Computed values

1. zinc-blende HgSe [F-43m], +2% biaxial strain in the (110) plane: PET-OMat-S (machine-learned potential) (remark: without LO-TO splitting) highest phonon wavenumber at q = 0 (without LO–TO splitting) 109 cm⁻¹ [lab value: unstrained HgSe (F-43m): highest zone-centre phonon 133 cm⁻¹ (90 K, Raman scattering)]
2. Li₂ZnSiS₄ [I4̄2m, No. 121]: PBEsol (remark: without LO-TO splitting) highest phonon wavenumber at q = 0 (without LO–TO splitting) 528 cm⁻¹
3. LiGeP [R3m, No. 160]: PBEsol (remark: without LO-TO splitting) highest phonon wavenumber at q = 0 (without LO–TO splitting) 493 cm⁻¹
4. Y3GaO6 [Cmc21], at 12 GPa: r2SCAN (remark: without LO-TO splitting) highest phonon wavenumber at q = 0 (without LO–TO splitting) 715 cm⁻¹
5. TiP₂O₆F₂ [P3̄m1, No. 164], (0001) plane strained biaxially by -1.5%: SevenNet-l3i5+D3(BJ) (machine-learned potential) (remark: without LO-TO splitting) highest phonon wavenumber at q = 0 (without LO–TO splitting) 1148 cm⁻¹
6. InGaTe2 [P3m1]: rVV10 (remark: without LO-TO splitting) highest phonon wavenumber at q = 0 (without LO–TO splitting) 229 cm⁻¹
7. VFe₃ [I4/mmm, No. 139]: PBEsol (remark: doubtful; without LO-TO splitting) highest phonon wavenumber at q = 0 (without LO–TO splitting) 337 cm⁻¹
8. Ti2Zr4B3C [C2]: PBEsol (remark: without LO-TO splitting) highest phonon wavenumber at q = 0 (without LO–TO splitting) 598 cm⁻¹
9. Ta2Pb [I4/mmm], -2.4% biaxial strain in the (110) plane: LDA (remark: without LO-TO splitting) highest phonon wavenumber at q = 0 (without LO–TO splitting) 180 cm⁻¹
10. SnGe2SiTe8 [P-4]: PBEsol (remark: without LO-TO splitting) highest phonon wavenumber at q = 0 (without LO–TO splitting) 357 cm⁻¹
11. AgCaCoH₆ [F4̄3m, No. 216]: PET-OMat-S+D3(BJ) (machine-learned potential) (remark: without LO-TO splitting) highest phonon wavenumber at q = 0 (without LO–TO splitting) 1836 cm⁻¹
12. BiCuO₄ [Cmmm, No. 65], (001) plane strained biaxially by -1%: PET-OMat-S (machine-learned potential) (remark: without LO-TO splitting) highest phonon wavenumber at q = 0 (without LO–TO splitting) 562 cm⁻¹